crystal  symmetry  system  method  theoretical electronic band gap [eV]  experiment
CsKAgSb  P21/m  -  DFT-HSE06  1.53  -
AlP  P4_2/mnm  -  evGW@r2SCAN  2.95  AlP (zinc blende, F-43m): band gap = 2.43 eV (298 K)
AlNi4  I4/m  -  r2SCAN+rVV10  0.00  -
AlLiMgZn3  R3m  -  DFT-r2SCAN  0.00  -
Cl2IRb  R-3m  -  DFT (LDA)  1.93  -
ordered MgGeAs0.5P1.5  C2  -  HSEsol  1.94  -
cinnabar-type HgO  -  +2.4% uniaxial deformation along [0001]  r2SCAN+D4  1.69  unstrained HgO (Pnma): band gap = 2.2 eV (at an unstated temperature)
MgTiRuIr  F-43m  +2% biaxial strain in the (111) plane  DFT-HSE06  0.00  -